DFT results

r²SCAN gives CaTiN2 (R-3m) a bulk elastic modulus of 192 GPa.
PBEsol gives ZrVGe (I4/mmm) a V/N of 16.5 Å³ per atom.
r2SCANh predicts that HfOF2 (Pnma) has a total magnetic moment per atom of 0.00 μB/atom.
r2SCAN linear response, mean field predicts that TlCoBr3 (R-3c) (transition: Néel) has a mean-field Néel temperature T_N from linear-response theory of 396 K.
PBEsol+DMFT at 600 K, paramagnetic gives SrMnGe2O6 (C2/c) (double counting: following, kelvin: 600) a DMFT band gap in the paramagnetic phase of 2.8 eV, a DMFT long-time local moment along one axis in the paramagnetic state, maximum over sites of 4.8 μ_B and a largest single-axis instantaneous local moment from dynamical mean-field theory of 4.86 μ_B. As measured, SrMnGe2O6 (C2/c) has a band gap of 3.39 eV (powder, diffuse reflectance).
a learned potential, quasi-harmonic to first order, on a structure that the potential relaxed and DFT didn't predicts that CsTi2OTe2 (P4/mmm) has an orientationally averaged coefficient of linear thermal expansion α at 300 K from a machine-learned interatomic potential of 14.7 ×10⁻⁶ K⁻¹, an average Grüneisen parameter at 300 K from a machine-learning potential of 1.33, a thermal pressure coefficient at 300 K from a machine-learning potential of 2.04 MPa/K, a linear thermal expansion coefficient along the a axis at 300 K from a machine-learning potential of 8.8 ×10⁻⁶ K⁻¹, an αb (300 K, MLIP) of 8.8 ×10⁻⁶ K⁻¹ and a MLIP-predicted c-axis CTE at 300 K of 26.7 ×10⁻⁶ K⁻¹.
HSE06 gives CsAuThTe3 (Cmcm) a theoretical direct gap Eg^dir of 1.58 eV.
GW (G0W0 from r2SCAN) gives RbSrCl3 (R-3) a theoretical VBM–CBM gap of 8.55 eV.